DFT results

| compound | space group | system | experiment | theory | remark | result |
|---|---|---|---|---|---|---|
| hcp Cd(10-11) | - | 14.3 Å slab | - | PBEsol | doubtful: the cells may differ in a second way, such as a distortion that only some of them made, so their differences needn't come from the stated change | average DOS within approximately ±0.2 eV of the Fermi level 0.314 states/eV per atom |
| D03 Fe$_{3}$Al | - | - | ordered moment 1.5 μB (for Fe) | r2SCAN | - | average DOS within approximately ±0.2 eV of the Fermi level 0.913 states/eV per atom; mean magnitude of the group velocity on the Fermi surface 3.092 10⁵ m/s; spin polarisation of the electronic states near the Fermi level -61.03 %; largest on-site spin moment 2.496 μB |
| alpha-TiBr$_{3}$ | - | - | - | LDA | - | average DOS within approximately ±0.2 eV of the Fermi level 0.731 states/eV per atom; spin polarisation of the electronic states near the Fermi level 96.79 %; largest on-site spin moment 0.851 μB |
| ordered Sn$_{0.25}$Ge$_{0.75}$ | No. 160 | - | - | PBEsol | - | average DOS within approximately ±0.2 eV of the Fermi level 0.066 states/eV per atom |
| Ni$_{3}$Sn$_{4}$(001) | No. 12 | 10.0 Å slab | - | PBEsol | - | average DOS within approximately ±0.2 eV of the Fermi level 0.577 states/eV per atom |
| NaCuAs | P63/mmc | - | - | PBE | - | average DOS within approximately ±0.2 eV of the Fermi level 0.646 states/eV per atom |
| TiAl2 | Cmmm | (100) surface, 7.8 Å film | - | LDA | - | average DOS within approximately ±0.2 eV of the Fermi level 0.757 states/eV per atom |
| MgAl2 | Cmmm | (010) surface, 12.6 Å film | - | LDA | - | average DOS within approximately ±0.2 eV of the Fermi level 0.488 states/eV per atom |
| PtNiSi2 | Pmn21 | (100) surface, 7.0 Å film | - | LDA | - | average DOS within approximately ±0.2 eV of the Fermi level 0.423 states/eV per atom |
| Lu | P63/mmc | (0001) surface, 21.9 Å film | - | PBEsol | - | average DOS within approximately ±0.2 eV of the Fermi level 2.054 states/eV per atom |
| MnP-type PdSi(010) | No. 62 | 3.5 Å slab | - | LDA | doubtful | average DOS within approximately ±0.2 eV of the Fermi level 0.471 states/eV per atom |
| AgCuAl$_{2}$(100) | No. 44 | 4.4 Å slab | - | r2SCAN | - | average DOS within approximately ±0.2 eV of the Fermi level 0.489 states/eV per atom |
| TaCu(10-10) | No. 166 | 5.6 Å slab | - | PBEsol | - | average DOS within approximately ±0.2 eV of the Fermi level 0.879 states/eV per atom |
| CrB-type ScSi(001) | No. 63 | 5.5 Å slab | - | PBEsol | - | average DOS within approximately ±0.2 eV of the Fermi level 1.056 states/eV per atom |
| RuNi3 | Pmmn | (100) surface, 8.2 Å film | - | PBEsol | - | average DOS within approximately ±0.2 eV of the Fermi level 1.716 states/eV per atom |
| Ru(111) | No. 225 | 11.0 Å slab | - | PBEsol | - | average DOS within approximately ±0.2 eV of the Fermi level 1.277 states/eV per atom |
| ordered CoP$_{0.5}$As$_{0.5}$(010) | No. 31 | 15.6 Å slab | - | PBE | - | average DOS within approximately ±0.2 eV of the Fermi level 0.640 states/eV per atom |
| Rh | Fm-3m | (001) surface, 11.5 Å film | - | WC | - | average DOS within approximately ±0.2 eV of the Fermi level 1.512 states/eV per atom |
| ordered W$_{0.2}$Mo$_{0.8}$(010) | No. 69 | 4.4 Å slab | - | PBE | - | average DOS within approximately ±0.2 eV of the Fermi level 0.939 states/eV per atom |
| TiMoC$_{2}$(10-10) | No. 166 | 3.5 Å slab | - | PBE | - | average DOS within approximately ±0.2 eV of the Fermi level 0.620 states/eV per atom |
| MoP$_{4}$(001) | No. 15 | 8.2 Å slab | - | LDA | - | average DOS within approximately ±0.2 eV of the Fermi level 0.391 states/eV per atom |
| AuInTe2 | P3m1 | - | - | PBEsol | - | average DOS within approximately ±0.2 eV of the Fermi level 0.243 states/eV per atom |
| B2 VMn | - | - | - | PBE | - | average DOS within approximately ±0.2 eV of the Fermi level 0.374 states/eV per atom; mean magnitude of the group velocity on the Fermi surface 4.799 10⁵ m/s |
| Hf$_{3}$Si$_{2}$ | No. 127 | - | - | r2SCAN+rVV10 | - | average DOS within approximately ±0.2 eV of the Fermi level 0.624 states/eV per atom |
| ScSe | - | (110) film, thickness ≈ 12 Å, P substituted for the outermost Se | - | PBE | - | average DOS within approximately ±0.2 eV of the Fermi level 0.607 states/eV per atom |
| TiSi | No. 65 | - | - | PBE | - | average DOS within approximately ±0.2 eV of the Fermi level 0.565 states/eV per atom |
| W3Mo | P21/m | - | - | PBE | - | average DOS within approximately ±0.2 eV of the Fermi level 0.490 states/eV per atom |
| NbSiAs | P4/nmm | (100) surface, 7.0 Å film | - | LDA | - | average DOS within approximately ±0.2 eV of the Fermi level 0.606 states/eV per atom |
| Ti2NbCN2 | Immm | (001) surface, 9.1 Å film | - | PBEsol | - | average DOS within approximately ±0.2 eV of the Fermi level 0.451 states/eV per atom |
| Ti$_{2}$NO(11-20) | No. 166 | 4.5 Å slab | - | PBE | - | average DOS within approximately ±0.2 eV of the Fermi level 0.786 states/eV per atom |
| W | - | (001) film, roughly 14 angstroms thick | - | LDA | - | average DOS within approximately ±0.2 eV of the Fermi level 0.720 states/eV per atom |
| NiAs-type BiNi | - | - | - | PBE | - | average DOS within approximately ±0.2 eV of the Fermi level 0.629 states/eV per atom; mean magnitude of the group velocity on the Fermi surface 6.248 10⁵ m/s |